Calculated properties

Compound & Space group & measured & Functional & Result \\
\hline
TlBi2 & P6/mmm & - & PW91 & (ρλ)_c 8.528 10⁻¹⁶ Ω m² \\
cubic GaP & - & smallest direct gap = 2.78 eV (E0 end point of the alloy series) & GW (G₀W₀@PBEsol) & calculated E$_{g}$ (direct) 2.730 eV \\